{"compound": "LiBSe2", "space_group": "I-42d, #122", "method": "MACE-MPA-0 (machine-learned potential)", "formation energy from the elements [eV atom⁻¹]": -0.55}
{"compound": "fluorite-type platinum dialuminide", "method": "MS-B86bl", "formation energy from the elements [eV atom⁻¹]": -0.92, "experimental value": "formation enthalpy -252 kJ/mol (quoted from the de Boer and Pretorius compilations)"}
{"compound": "Ca2Co3Pb", "space_group": "R-3m, #166", "method": "r²SCAN", "remark": "doubtful: it includes the strain energy of another functional's geometry", "formation energy from the elements [eV atom⁻¹]": 0.10}
{"compound": "NaLiCa2Cl6", "space_group": "R3, #146", "system": "superlattice with a 1 + 1 repeat", "method": "MACE-MPA-0 (machine-learned potential)", "formation energy from the elements [eV atom⁻¹]": -2.27}
{"compound": "Sc3Hf", "space_group": "P21/m, #11", "method": "GGA-PBEsol", "formation energy from the elements [eV atom⁻¹]": 0.01}
{"compound": "KAuAl2O4", "space_group": "P-3m1, #164", "system": "superlattice with a 2 + 2 repeat", "method": "GGA-PBEsol", "formation energy from the elements [eV atom⁻¹]": -2.07}
{"compound": "B2 RhAl", "space_group": "Pm-3m", "method": "LDA", "formation energy from the elements [eV atom⁻¹]": -1.09, "experimental value": "formation enthalpy -212.7 kJ/mol (powder, direct synthesis calorimetry)"}
{"compound": "SrCaAgMg", "space_group": "Pm, #6", "system": "superlattice with a 1 + 1 repeat", "method": "r²SCAN+D3(BJ)", "formation energy from the elements [eV atom⁻¹]": -0.11}
{"compound": "SrCaO2", "space_group": "R-3m, #166", "system": "superlattice with a 2 + 2 repeat", "method": "HSE", "formation energy from the elements [eV atom⁻¹]": -2.89}
{"compound": "zirconium monotelluride (ZrTe)", "space_group": "P-6m2, #187", "method": "GGA-PBEsol", "formation energy from the elements [eV atom⁻¹]": -0.99}
{"compound": "TiWMoCo", "space_group": "Imm2, #44", "method": "r²SCAN", "formation energy from the elements [eV atom⁻¹]": 0.00}
{"compound": "MnPtSe2S2", "space_group": "Cm, #8", "system": "superlattice with a 1 + 1 repeat", "method": "LDA", "remark": "doubtful: it relaxed to a cell whose proportions differ from the given one's by over 8%", "formation energy from the elements [eV atom⁻¹]": -0.45}
{"compound": "Sc4FeCo", "space_group": "I422", "method": "HSE", "formation energy from the elements [eV atom⁻¹]": 0.15}
{"compound": "Fe2CoNi4W", "space_group": "P4/mmm, #123", "system": "superlattice with a 1 + 1 repeat", "method": "PET-OMat-S (machine-learned potential)", "formation energy from the elements [eV atom⁻¹]": -0.02}
{"compound": "HfPtCo4", "space_group": "F-43m", "method": "SevenNet-0 (machine-learned potential)", "formation energy from the elements [eV atom⁻¹]": -0.40}
{"compound": "Hf2CuPd", "space_group": "Pmm2, #25", "system": "superlattice with a 3 + 3 repeat", "method": "PET-OMAD-S (machine-learned potential)", "formation energy from the elements [eV atom⁻¹]": -0.42}